Calculated properties

- Ni<sub>2</sub>GeSi, (001) thin film, about 12 Å thick (on the ordered crystal's own axes), with Ti for the outermost Ge: PBEsol WF 3.91 eV
- titanium monosilicide (Cmmm, #65), (010) surface, 16.7 Å film: PBE WF 3.57 eV
- ZrC, (001) film, about 12 Å thick, with Ti for the outermost Zr: PBEsol WF 4.94 eV
- CuAg<sub>2</sub>Co (C2/m, #12), (010) surface, 4.0 Å film: PBEsol WF 4.42 eV
- FeSi-type ZrSb, (001) surface, 11.2 Å film: PBEsol WF 4.02 eV
- MoTiN<sub>2</sub> (P-3m1, #164), (10-10) surface, 9.9 Å film: PBEsol WF 4.27 eV
- MgAgAs-type SnAuSc, (110) surface, 9.1 Å film: PBEsol WF 4.11 eV
- alpha-CV<sub>2</sub>, (010) surface, 8.5 Å film: LDA WF 3.89 eV
- rock-salt lanthanum monoselenide, (110) surface, 10.6 Å film: LDA WF 2.72 eV
- PbSi<sub>5</sub> (C2/m, #12), (110) surface, 3.9 Å film: PBEsol WF 4.46 eV
- Co<sub>5</sub>Fe (P-6m2, #187), (11-20) surface, 4.9 Å film: PBEsol WF 4.49 eV
- NbSiAs, (100) thin film, about 10 Å thick: PBEsol WF 4.51 eV
- C54 titanium disilicide (Fddd, #70), (001) surface, 8.5 Å film: r2SCAN WF 3.69 eV [experiment: TiSi2 (Fddd): work function = 3.95 eV]
- WSi2, (001) film, about 12 Å thick, with As for the outermost Si: PBEsol WF 4.90 eV
- Ta3CN2 (Amm2), (010) surface, 4.6 Å film: r2SCAN WF 4.37 eV
- carbon (Fmmm, #69), freestanding sheet, 3 layers: r²SCAN+rVV10 WF 4.33 eV [experiment: C (graphene monolayer, P63/mmc): work function = 4.65 eV (monolayer, ultraviolet photoemission spectroscopy)]